How well do first-principles methods describe tetragonal TlInSe2 (I4/mcm)?

C12. Calculations give 18.4 GPa with vdW-DF-cx, 17.8 GPa with r2SCAN+D3, 17.2 GPa with PBE+D3, 21.64 GPa with DFT (LDA), 14.6 GPa with hybrid DFT (HSE06), 18.3 GPa with vdW-DF3-opt2, 17.93 GPa with DFT-PBEsol, 18.2 GPa with optB86b-vdW, 14.5 GPa with DFT-PBE, 15 GPa with PBE0, 18.1 GPa with HSE06+D3, 14.8 GPa with AM05, 16.86 GPa with DFT (r2SCAN) and 17 GPa with HSEsol. Measurements give 12.59 GPa (single crystal, ultrasonic pulse-echo overlap).